Benchmark for K(HF)(H2PO4) (P21/c)

### Volume
| source | value | notes |
|---|---|---|
| expt. | 11.80 Å³/atom | 150 K, diffraction |
| r²SCAN | 11.77 Å³/atom | calculated |